The (11-20) face of GaAlPSb in R3m, #160 (4.1-Å-thick slab) was studied in DFT-LDA, where its EA equals 3.98 eV.

Within GGA-PBEsol, the (11-20) face of MgZnO2 in P3m1, #156 (6.5-Å-thick slab) is found to have an EA of 3.59 eV.

Within MS2, the (110) face of zinc blende tin monocarbide (7.2 Å slab, dangling bonds saturated with H) is found to have an EA of 2.52 eV.

The (110) face of InGa2N3 in Cmc2_1, #36 (9.9-Å-thick slab) was studied in HSE06@PBE, where its EA equals 4.12 eV.

Within r²SCAN, the (110) face of NaLiCl2 in P4/mmm, #123 (5.4-Å-thick slab) is found to have an EA of 1.00 eV.

The (110) surface of zinc-blende InP in F-43m (12.5 Å film) was studied in optB86b-vdW, where its EA equals 4.24 eV. As measured, it has an electron affinity of 4.4 eV ((110) face, derived from the photoelectric threshold).

The (110) face of H4NBr in P-43m, #215 (11.2-Å-thick slab) was studied in r²SCAN, where its EA equals 1.46 eV.

A two-dimensional (2D) nanosheet of BiSbS3 was studied in PBEsol+D3(BJ), where its EA equals 5.33 eV.

Within GGA-PBE, the (110) face of chalcopyrite AGS (7.9-Å-thick slab) is found to have an EA of 4.11 eV.

A sheet of Hf2Pt2SeS7 was studied in GGA-PBEsol (remark: doubtful), where its EA equals 4.96 eV.

Within r²SCAN, the (11-20) face of InAlPAs in R3m, #160 (12.4-Å-thick slab) is found to have an EA of 4.00 eV.

Within GGA-PBEsol, Ge substituting for In in a sheet of BiInS3 (1 in 7) (remark: doubtful) is found to have an EA of 5.32 eV.